Simulation summary

| crystal | space group | system | functional | V/N [Å³ per atom] | measured |
|---|---|---|---|---|---|
| CuMn2SnO6 | R3 | - | GGA-PBEsol | 10.3 | - |
| GaAgFr2F6 | Fm-3m | under biaxial strain of +1.5% in the (111) plane | PET-MAD-S 1.6 (machine-learned potential) | 18.4 | - |
| CdSb2 | Pna21 | - | GGA-PBEsol | 35.0 | - |
| CuAu-type InMg | - | - | LDA | 21.5 | volume = 23.03 Å³/atom (diffraction) |
| In2ZnCo6Sc3 | C2/m | - | PET-OMat-S (machine-learned potential) | 14.4 | - |
| NiPS | P3m1 | - | r2SCAN+rVV10 | 14.5 | NiPS (P213): volume = 14.16 Å³/atom (diffraction) |
| ordered Sn0.25Si0.75 | P-4m2 | uniaxially strained by -3% along [100] | LDA | 22.6 | - |
| Ga2ZnV | P4/mmm | - | HSE | 14.7 | - |
| Au3Ni | I4/mmm | - | r2SCAN+rVV10 | 15.6 | - |
| MgAs2 | I4122 | at 2 gigapascals | PET-MAD-S 1.6 (machine-learned potential) | 23.3 | - |
| NiFe2Nb | P4/mmm | at 2.5 gigapascals | MACE-MPA-0 (machine-learned potential) | 12.3 | - |
| Lu2Si2O7 | C2/m | +3% biaxial strain in the (100) plane | r²SCAN | 13.0 | unstrained Lu2Si2O7 (C2/m): volume = 12.51 Å³/atom (293 K, diffraction) |
| Lu3O4Br | P4/mmm | - | MACE-MPA-0 (machine-learned potential) | 16.0 | - |
| Au4V | C2/m | - | r²SCAN | 17.0 | - |
| sodium phosphide (Na3P) | P6/mmm | - | PET-OMat-S (machine-learned potential) | 31.1 | Na3P (P63/mmc): volume = 23.32 Å³/atom (165 K, diffraction) |
| AuCuBa2 | P63/mmc | uniaxially strained by +1.5% along [1-100] | r²SCAN | 38.5 | - |
| WVTiN3 | P-6 | - | r²SCAN | 9.4 | - |
| aluminium vanadate (AlVO4) | F-43m | - | GGA-PBEsol | 21.1 | - |
| AuRb2Cs2Br3 | Cmmm | - | PET-MAD-S 1.6+D3(BJ) (machine-learned potential) | 43.9 | - |
| AlB2-type ScB2 | P6/mmm | +3% uniaxial strain along [0001] | SevenNet-0 (machine-learned potential) | 10.2 | unstrained ScB2 (P6/mmm): volume = 10.08 Å³/atom (diffraction) |
| Al3GaN3As | Pm | - | HSE | 13.1 | - |
| ZrVAs | Fmmm | - | HSE | 16.4 | - |
| InPdHf4 | P2/m | - | HSE | 21.0 | - |
| ordered Cd0.5Zn0.5Te | Pmn21 | - | Stillinger-Weber (force field) | 31.0 | - |